{"formula": "celestine (SrSO4)", "xc": "r²SCAN+D3", "heat of formation [eV/atom]": -2.47, "expt.": "formation enthalpy = -1453.2 kJ/mol (celestite, 298 K)"}
{"formula": "thorianite (ThO2)", "xc": "MS2", "length of lattice vector a [Å]": 5.570, "expt.": "a = 5.6 Å"}
{"formula": "Rb2Zn3(SeO3)4", "sg": "P21/c", "xc": "rev-vdW-DF2", "calculated band gap [eV]": 4.04}
{"formula": "HgBaSe2", "sg": "Pmc21, no. 26", "xc": "r²SCAN-L", "heat of formation [eV/atom]": -1.29}
{"formula": "NaFeO2", "sg": "Pna21", "xc": "vdW-DF3-opt2", "remark": "in its own antiferromagnetic order", "net spin moment [μ_B/atom]": 0.00, "expt.": "NaFeO2 (R-3m): saturation moment per atom = 1.25 μB (in a saturating field, pulsed-field magnetization to 25 T)"}
{"formula": "sulvanite (VCu3S4)", "xc": "r²SCAN", "heat of formation [eV/atom]": -0.71}
{"formula": "alabandite (MnS)", "xc": "revPBE", "volume per atom [Å3/atom]": 17.5, "expt.": "volume = 17.82 Å³/atom (diffraction)"}
{"formula": "Mn5Si3-type Zr5Si3", "sg": "P63/mcm, no. 193", "xc": "rev-vdW-DF2", "heat of formation [eV/atom]": -0.83, "expt.": "formation enthalpy = -614.2 kJ/mol (hexagonal)"}
{"formula": "FeSiO3", "sg": "Pbca, no. 61", "xc": "r²SCAN+U", "c33 [GPa]": 139, "c44 [GPa]": 49.4, "c66 [GPa]": 62.3}
{"formula": "AlSmO3", "sg": "Pnma, no. 62", "xc": "vdW-DF2", "c33 [GPa]": 346, "c44 [GPa]": 131, "c66 [GPa]": 139}
{"formula": "BiSeI", "sg": "Pnma, no. 62", "case": "cell and ions relaxed in r2SCAN+rVV10", "xc": "G0W0 from r²SCAN, plus r²SCAN's shift by spin-orbit coupling", "calculated band gap [eV]": 1.61, "expt.": "band gap = 1.3 eV (experimental value quoted from Springer Materials)"}
{"formula": "V3BiPb3O12", "sg": "Cc, no. 9", "xc": "GGA-PBEsol", "heat of formation [eV/atom]": -1.96}
{"formula": "Ga4Mn", "sg": "Im-3m, no. 229", "xc": "optB88-vdW", "volume per atom [Å3/atom]": 17.6}
{"formula": "monoclinic CrCl3", "xc": "optB86b-vdW", "volume per atom [Å3/atom]": 22.1, "expt.": "CrCl3 (P3212): volume = 22.60 Å³/atom (diffraction)"}
{"formula": "cubic TiBaO3", "sg": "Pm-3m, no. 221", "xc": "BLYP", "length of lattice vector a [Å]": 4.064, "expt.": "a = 4.012 Å (perovskite)"}
{"formula": "skutterudite Ru4EuSb12", "xc": "LAK", "spin contribution to the Eu magnetic moment [μB]": 6.91}
{"formula": "CaB6", "sg": "Pm-3m, no. 221", "xc": "rVV10", "c33 [GPa]": 434, "c44 [GPa]": 41.7, "c66 [GPa]": 41.7}
{"formula": "BaSO4", "sg": "Pnma", "xc": "HSE06+D3", "electronic contribution to the dielectric constant": 2.69}
{"formula": "half-Heusler SnIrMn", "xc": "revPBE+D3", "heat of formation [eV/atom]": -0.05}
{"formula": "C15 ZrMo2", "sg": "Fd-3m", "xc": "OFR2", "G (polycrystalline average) [GPa]": 63.7, "Young's modulus (isotropic average) [GPa]": 173, "polycrystalline Poisson's ratio ν": 0.357, "c11 [GPa]": 275, "c12 [GPa]": 164, "c13 [GPa]": 164, "expt.": "shear modulus = 66.1 GPa (C15 Laves, polycrystal, corrected for porosity, sample contains 5% Mo, pulse-echo ultrasound)"}
{"formula": "ZnSe", "xc": "PET-OMAD, Reuss's bound at 300 K, on a structure that the potential relaxed and DFT didn't", "bulk modulus B [GPa]": 60, "expt.": "bulk modulus = 62.4 GPa (zincblende)"}
{"formula": "SnZnCu2Se4", "sg": "I-42m, no. 121", "xc": "revPBE", "remark": "without LO-TO splitting", "highest Γ-point phonon frequency [1/cm]": 208, "expt.": "SnZnCu2Se4 (I-4): highest zone-centre phonon = 236 cm⁻¹ (powder, Raman)"}
{"formula": "A15 Ti3Ir", "sg": "Pm-3n", "xc": "revPBE+D3", "spin contribution to the Ti magnetic moment [μB]": 0.00}
{"formula": "fluorite-type SrCl2", "sg": "Fm-3m, no. 225", "xc": "r²SCAN+D3", "remark": "of the electrons alone, at long wavelengths", "refractive index": 1.67, "optical birefringence": 0.000, "expt.": "refractive index = 1.65 (at 589 nm)"}